First-principles data

1. Zr3CN2 (P-3m1), (10-10) surface, 5.6 Å film: RPBE (remark: doubtful: it includes the strain energy of another functional's geometry) surface energy per unit area 2.46 J/m²
2. V<sub>2</sub>MnFe (P4/mmm): MACE-MPA-0 (machine-learned potential) c<sub>44</sub> 91.49 GPa, Poisson's ratio from the Hill-averaged bulk and shear moduli 0.304, polycrystalline longitudinal sound velocity 6.713 km/s, S-wave velocity of the polycrystalline material 3.565 km/s, Θ<sub>D</sub> (elastic) 521.2 K
3. Ru9Rh (P-6m2): DFT-r2SCAN mean density of states in a window of roughly ±0.4 eV centred on E<sub>F</sub> 0.841 states/eV per atom
4. AuYS2 (P3m1), (11-20) surface, 8.8 Å film: DFT-PBE E<sub>vac</sub> − E<sub>CBM</sub> 3.48 eV
5. SnSSe (P2/m), atomically thin sheet, 2-layer-thick film: DFT (LDA) valence band maximum below the vacuum level 6.29 eV
6. InGaSe2 (Cm), sheet, 1 layer: HSE06@PBE (remark: doubtful) valence band maximum below the vacuum level 6.32 eV
7. B2 RuAl (Pm-3m), neutral Ru-on-Al antisite, 32-atom cell, Al-rich: PET-OMAD-S (machine-learned potential) E<sub>form</sub> 3.02 eV
8. CoNiCu (Imm2): DFT-PBEsol mean atomic volume 10.7 Å³ per atom
9. Re<sub>3</sub>MoS<sub>5</sub>Se<sub>3</sub> (Pm): PBE+D3(BJ) formation energy -0.47 eV/atom
10. ordered Al<sub>0.75</sub>In<sub>0.25</sub>N (Pmmm): DFT-PBEsol mean atomic volume 9.5 Å³ per atom
11. SnO<sub>2</sub>(0001) surface (P3<sub>1</sub>21), 8.3 Å thick: DFT-HSE06 valence band maximum below the vacuum level 8.58 eV [experiment: SnO2 (rutile, P42/mnm): ionisation energy 8.5 eV]
12. HfZrO4 (Pmma), neutral Li interstitial, 24-atom cell, from the pure elements: DFT-PBEsol E<sub>form</sub> 0.38 eV
13. CdSiAs<sub>2</sub> (R3m): PET-OMat-S (machine-learned potential) Hill-averaged shear modulus G<sub>H</sub> 14.39 GPa, E<sub>Hill</sub> 39.42 GPa, c<sub>11</sub> 65.71 GPa, c<sub>12</sub> 50.43 GPa, c<sub>13</sub> 31.52 GPa, c<sub>33</sub> 97.18 GPa
14. NbReSi<sub>4</sub>(1 0 0) surface (C2/m), 7.9 Å thick: PET-OMat-S (machine-learned potential) surface energy per unit area 1.80 J/m²
15. Cd<sub>3</sub>ZnTe<sub>3</sub>Se (R3m): SevenNet-0 (machine-learned potential) formation energy -0.52 eV/atom
16. Cd<sub>2</sub>HgZn<sub>2</sub>S<sub>5</sub> (R3m): HSE03 calculated VBM–CBM gap 1.45 eV